Calculated properties

Gd$_{5}$CoTl$_{3}$ in P6$_{3}$/mcm
functional: PBE+U
lattice constant a: 9.450 Å
lattice constant c: 6.480 Å

Mg$_{3}$NiAs$_{2}$O$_{9}$ in C2/m
functional: PBE+U
lattice constant a: 10.47 Å
lattice constant b: 8.342 Å
lattice constant c: 9.849 Å
β of the conventional cell: 120.0 °

tetragonal perovskite PTO, -1% isotropic strain within the (001) plane
functional: DFT-PBE
lattice constant a: 3.803 Å
lattice constant c: 4.855 Å
density: 7.166 g/cm³
mean distance to the nearest neighbour: 1.989 Å
shortest distance from Pb to its first shell of neighbours: 2.484 Å
longest distance from Pb to its first shell of neighbours: 2.484 Å
measured: unstrained PbTiO3 (macedonite, tetragonal perovskite, P4mm): density = 7.82 g/cm³; unstrained PbTiO3 (tetragonal, P4mm): a = 3.904, c = 4.151 Å

TiTaN2 in P-6m2, at 8 GPa
functional: DFT (LDA)
lattice constant a: 2.898 Å
lattice constant c: 5.240 Å
density: 11.19 g/cm³
mean distance to the nearest neighbour: 2.117 Å
shortest distance from Ta to its first shell of neighbours: 2.141 Å
longest distance from Ta to its first shell of neighbours: 2.141 Å

In$_{2}$GaAl$_{2}$N$_{5}$ in R3m, +1.2% isotropic strain within the (0001) plane
functional: DFT-PBEsol
lattice constant a: 3.316 Å
lattice constant c: 40.35 Å
density: 5.488 g/cm³
mean distance to the nearest neighbour: 1.951 Å
shortest distance from Al to its first shell of neighbours: 1.865 Å
longest distance from Al to its first shell of neighbours: 1.990 Å

Ba$_{2}$ZrTiO$_{6}$ in Amm2, -3% isotropic strain within the (001) plane
functional: DFT-PBEsol
lattice constant a: 7.821 Å
lattice constant b: 5.657 Å
lattice constant c: 6.003 Å
density: 6.373 g/cm³
mean distance to the nearest neighbour: 2.091 Å
shortest distance from Ba to its first shell of neighbours: 2.751 Å

PbSi$_{3}$C$_{3}$Sn in P3m1, +1.6% isotropic strain within the (0001) plane
functional: r²SCAN+rVV10
lattice constant a: 3.171 Å
lattice constant c: 14.27 Å
density: 5.961 g/cm³
mean distance to the nearest neighbour: 2.063 Å
shortest distance from C to its first shell of neighbours: 1.904 Å
longest distance from C to its first shell of neighbours: 1.924 Å

Er$_{3}$CoZn$_{10}$ in Immm
functional: DFT-PBE
lattice constant a: 4.352 Å
lattice constant b: 8.708 Å
lattice constant c: 12.76 Å

YAlO3 in Imma
functional: DFT (r2SCAN)
lattice constant a: 5.202 Å
lattice constant b: 7.412 Å
lattice constant c: 5.243 Å
density: 5.385 g/cm³
mean distance to the nearest neighbour: 1.956 Å
shortest distance from Al to its first shell of neighbours: 1.880 Å
measured: YAlO3 (perovskite, Pnma): density = 5.37 g/cm³ (single crystal)

CdHgTe$_{2}$ in Pmc2$_{1}$, uniaxially strained by +2.4% along [100]
functional: DFT (r2SCAN)
lattice constant a: 4.754 Å
lattice constant b: 7.928 Å
lattice constant c: 7.577 Å
density: 6.608 g/cm³
mean distance to the nearest neighbour: 2.841 Å
shortest distance from Cd to its first shell of neighbours: 2.839 Å

Ge$_{3}$Si$_{5}$ in P3m1, -3% isotropic strain within the (0001) plane
functional: DFT-PBE
lattice constant a: 3.809 Å
lattice constant c: 13.10 Å
density: 3.613 g/cm³
mean distance to the nearest neighbour: 2.362 Å
shortest distance from Ge to its first shell of neighbours: 2.367 Å
longest distance from Ge to its first shell of neighbours: 2.432 Å

AlMoN$_{2}$ in P-3m1, at a pressure of 3 GPa
functional: DFT-PBEsol
lattice constant a: 2.814 Å
lattice constant c: 5.258 Å
density: 6.954 g/cm³
mean distance to the nearest neighbour: 2.047 Å
shortest distance from Mo to its first shell of neighbours: 2.184 Å
longest distance from Mo to its first shell of neighbours: 2.184 Å

simple cubic antimony, at a pressure of 3 GPa
functional: DFT-PBE
lattice constant a: 3.051 Å
density: 7.117 g/cm³
mean distance to the nearest neighbour: 3.051 Å
shortest distance from Sb to its first shell of neighbours: 3.051 Å
longest distance from Sb to its first shell of neighbours: 3.051 Å
change in volume: -4.900 %
measured: Sb (Pm-3m) at ambient pressure: a = 3.16 Å (diffraction); Sb (grey, R-3m) at ambient pressure: density = 6.68 g/cm³ (293 K)

WMoSi$_{4}$ in Cmmm, +3% isotropic strain within the (100) plane
functional: DFT (LDA)
lattice constant a: 4.451 Å
lattice constant b: 8.007 Å
lattice constant c: 4.632 Å
density: 7.888 g/cm³
mean distance to the nearest neighbour: 2.584 Å
shortest distance from W to its first shell of neighbours: 2.584 Å

AgInW$_{2}$O$_{8}$ (silver indium tungstate) in P2/c, -2.4% isotropic strain within the (001) plane
functional: DFT (r2SCAN)
lattice constant a: 10.02 Å
lattice constant b: 5.704 Å
lattice constant c: 5.161 Å
density: 8.094 g/cm³
mean distance to the nearest neighbour: 1.903 Å
shortest distance from W to its first shell of neighbours: 1.743 Å
measured: AgInW2O8 (P2/c): a = 10.44, b = 5.87, c = 5.07 Å (crystal structure determination, on the paper's own axes)

CoNi$_{3}$Si$_{4}$ in R3
functional: DFT-PBEsol
lattice constant a: 6.291 Å
lattice constant c: 7.646 Å
density: 6.602 g/cm³
mean distance to the nearest neighbour: 2.330 Å

PdAg$_{5}$Sn$_{2}$ in Pmm2, +1% isotropic strain within the (100) plane
functional: DFT-PBE
lattice constant a: 4.740 Å
lattice constant b: 6.029 Å
lattice constant c: 5.321 Å
density: 9.643 g/cm³
mean distance to the nearest neighbour: 2.898 Å
shortest distance from Pd to its first shell of neighbours: 2.836 Å

MoReSe$_{4}$ in P-6m2, at a pressure of 3 GPa
functional: r²SCAN+D3(BJ)
lattice constant a: 3.282 Å
lattice constant c: 12.40 Å
density: 8.584 g/cm³
mean distance to the nearest neighbour: 2.509 Å
shortest distance from Mo to its first shell of neighbours: 2.518 Å
longest distance from Mo to its first shell of neighbours: 2.518 Å

InBN2 in R3m
functional: DFT-PBE
lattice constant a: 3.091 Å
lattice constant c: 15.61 Å
density: 5.923 g/cm³
mean distance to the nearest neighbour: 1.713 Å

InGa3P4 in R3m, +2.4% biaxial strain in the (11-20) plane
functional: DFT-PBEsol
lattice constant a: 3.977 Å
lattice constant c: 39.48 Å
density: 4.203 g/cm³
mean distance to the nearest neighbour: 2.405 Å
shortest distance from P to its first shell of neighbours: 2.382 Å
longest distance from P to its first shell of neighbours: 2.584 Å

Pb2CaI6 in P3m1, +0.75% biaxial strain in the (0001) plane
functional: PBE+D3(BJ)
lattice constant a: 4.542 Å
lattice constant c: 20.83 Å
density: 5.426 g/cm³
mean distance to the nearest neighbour: 3.205 Å
shortest distance from I to its first shell of neighbours: 3.141 Å
longest distance from I to its first shell of neighbours: 3.236 Å

body-centered cubic rubidium
functional: DFT-PBE
lattice constant a: 5.670 Å
density: 1.557 g/cm³
mean distance to the nearest neighbour: 4.911 Å
measured: a = 5.59 Å (12 K), density = 1.53 g/cm³ (at STP)

ZnCdBi$_{4}$O$_{12}$ in Pm
functional: DFT-PBE
lattice constant a: 5.527 Å
lattice constant b: 8.065 Å
lattice constant c: 5.851 Å
density: 7.676 g/cm³
mean distance to the nearest neighbour: 2.133 Å
β of the conventional cell: 90.45 °

Ni$_{2}$SnBi in P-6m2, at a pressure of 16 GPa
functional: DFT (r2SCAN)
lattice constant a: 3.878 Å
lattice constant c: 14.91 Å
density: 11.41 g/cm³
mean distance to the nearest neighbour: 2.502 Å
shortest distance from Sn to its first shell of neighbours: 2.521 Å
longest distance from Sn to its first shell of neighbours: 2.567 Å

monoclinic ordered In0.5Ga0.5AlO3 in Cm, under biaxial strain of +1.5% in the (100) plane
functional: DFT-PBEsol
lattice constant a: 12.26 Å
lattice constant b: 3.133 Å
lattice constant c: 5.931 Å
density: 5.012 g/cm³
mean distance to the nearest neighbour: 1.839 Å
shortest distance from Al to its first shell of neighbours: 1.760 Å

Pb$_{4}$SSe$_{3}$ in Pmm2
functional: r²SCAN+rVV10
lattice constant a: 4.309 Å
lattice constant b: 12.22 Å
lattice constant c: 4.319 Å
density: 8.015 g/cm³
mean distance to the nearest neighbour: 3.002 Å

SnSi$_{5}$C$_{6}$ in Cm, -3% isotropic strain within the (001) plane
functional: DFT-PBE
lattice constant a: 5.341 Å
lattice constant b: 9.250 Å
lattice constant c: 5.518 Å
density: 4.262 g/cm³
mean distance to the nearest neighbour: 1.874 Å
shortest distance from C to its first shell of neighbours: 1.833 Å

rutile nickel(II) fluoride, -1.6% isotropic strain within the (001) plane
functional: DFT (r2SCAN)
lattice constant a: 4.570 Å
lattice constant c: 3.106 Å
density: 4.950 g/cm³
mean distance to the nearest neighbour: 1.964 Å
shortest distance from Ni to its first shell of neighbours: 1.964 Å
longest distance from Ni to its first shell of neighbours: 2.004 Å
measured: unstrained NiF2 (rutile, P42/mnm): a = 4.65, c = 3.083 Å, density = 4.815 g/cm³ (300 K, X-ray density)

TlInAsBr in Fmmm, +1.5% isotropic strain within the (001) plane
functional: DFT-PBE
lattice constant a: 7.362 Å
lattice constant b: 11.40 Å
lattice constant c: 12.13 Å
density: 6.187 g/cm³
mean distance to the nearest neighbour: 2.925 Å
shortest distance from In to its first shell of neighbours: 2.676 Å

HfSiO4 in Ima2, +1% uniaxial strain along [100]
functional: DFT-PBE
lattice constant a: 5.644 Å
lattice constant b: 10.03 Å
lattice constant c: 10.83 Å
density: 2.931 g/cm³
mean distance to the nearest neighbour: 1.730 Å
shortest distance from Hf to its first shell of neighbours: 1.919 Å
measured: unstrained HfSiO4 (hafnon, zircon type, I41/amd): density = 6.976 g/cm³ (from X-ray cell)

KLiTa2O6 in R3, +1% uniaxial strain along [0001]
functional: DFT-PBEsol
lattice constant a: 5.531 Å
lattice constant c: 14.03 Å
density: 6.753 g/cm³
mean distance to the nearest neighbour: 2.016 Å
shortest distance from Ta to its first shell of neighbours: 1.916 Å
longest distance from Ta to its first shell of neighbours: 2.082 Å

TiPBr, sheet, +3% in-plane uniaxial strain perpendicular to the shortest lattice vector
functional: DFT-PBEsol
lattice constant a: 3.487 Å
lattice constant b: 4.959 Å
mean distance to the nearest neighbour: 2.480 Å
height between the outermost atoms: 5.470 Å
shortest distance from P to its first shell of neighbours: 2.429 Å
longest distance from P to its first shell of neighbours: 2.479 Å